DFT results

Formula & Symmetry & System & Method & Remark & Result & experimental value \\
\hline
zirconium(IV) telluride & R-3m & - & HLE17 & - & density of states N(E) averaged over approximately EF ± 0.2 eV 0.210 states/eV per atom & - \\
Cs3Ag2I & P4/mmm & - & vdW-DF2 & - & frequency of the lowest Γ-point optical mode (negative values denote imaginary frequencies) 25.92 1/cm & - \\
SrCu2GeS4 & P3_221 & uniaxial [11-20] strain of +3% & N12 & - & calculated bandgap 1.42 eV & unstrained SrCu2GeS4 (trigonal): band gap = 2.8 eV \\
Cs2Te3 & Cmc2_1 & uniaxial [100] strain of +1% & AM05 & - & average electron effective mass 0.46 m_e & - \\
MgTaCo2 & Fm-3m & at the lattice parameters of MgTaIr2 & DFT (r2SCAN) & - & average distance from each atom to its closest neighbor 2.722 angstrom; average distance from the Co site to its 8 nearest neighbors 2.722 angstrom & - \\
TaV2C2 & Immm & - & r²SCAN-L & - & formation energy from the elements -0.62 eV atom⁻¹ & - \\
CaCdNb4O12 & C2/m & - & HSE06+BSE & - & electron–hole binding energy of the lowest direct excitonic state 0.547 eV; energy of the lowest optically active exciton 4.364 eV; index of refraction n at a wavelength of 589 nm accounting for electron-hole attraction 2.316 & - \\
rock-salt uranium monoarsenide & - & - & DFT (PBEsol) & - & bulk modulus B0 99 GPa & bulk modulus = 98 GPa (high-pressure X-ray diffraction) \\
AgAuIn8 & C222 & - & MACE-MPA-0 (machine-learned potential) & - & formation energy from the elements -0.06 eV atom⁻¹ & - \\
NbTi2Te6 & C2/m & - & rVV10 & - & formation energy from the elements -0.53 eV atom⁻¹ & - \\
Ba2Cu2BiAs & Pmma & - & DFT (r2SCAN) & - & average volume per atom 28.1 A^3/atom & - \\
Ag2CoSnS4 & I-42m & - & hybrid DFT (HSE06) & - & calculated bandgap 1.35 eV & - \\
HfSnTe4 & P-3m1 & at 2 GPa & rev-vdW-DF2 & - & average volume per atom 29.3 A^3/atom & - \\
ordered In2Se0.5S0.5 & P-3m1 & - & rVV10 & - & average volume per atom 27.7 A^3/atom & - \\
MoFe2Ni5 & I4/mmm & - & PBEsol+DMFT & - & largest screened d-shell local moment in the paramagnetic phase 1.730 μB; largest instantaneous d-electron local moment 2.292 μB & - \\
carbon dioxide & P4_2/mnm & - & rVV10 & doubtful: two programs disagree under rVV10 & average volume per atom 13.6 A^3/atom & CO2 (Pa-3): volume = 14.82 Å³/atom (150 K, diffraction) \\
18R-stannic selenide & R-3m & - & r²SCAN+D3(BJ) & - & calculated minimum direct energy gap 1.183 eV & SnSe2 (phase not stated): smallest direct gap = 1.97 eV (single crystal, 77 K, allowed direct transitions, n-type, optical absorption) \\
ordered BaHf0.5Zr0.5F6 & C222 & (100) plane strained biaxially by +1.5% & hybrid DFT (HSE06) & - & calculated bandgap 8.74 eV & - \\
Cu2Al & I4/mmm & - & LAK & - & calculated bandgap 0.00 eV & - \\
AuAgSn4 & Fd-3m & - & DFT (r2SCAN) & - & formation energy from the elements 0.05 eV atom⁻¹ & - \\
Ge3SiC & Cm & - & DFT (r2SCAN) & - & calculated bandgap 0.00 eV & - \\
Na2Li4UO6 & P-3m1 & - & hybrid DFT (HSE06) & - & average volume per atom 13.2 A^3/atom & - \\
Ta2Ir5RuSi4 & I4/mmm & - & rev-vdW-DF2 & doubtful: it includes the strain energy of another functional's geometry & formation energy from the elements -0.56 eV atom⁻¹ & - \\
TiSnNbS6 & P-31c & - & SCAN & doubtful: it includes the strain energy of another functional's geometry & formation energy from the elements -0.98 eV atom⁻¹ & - \\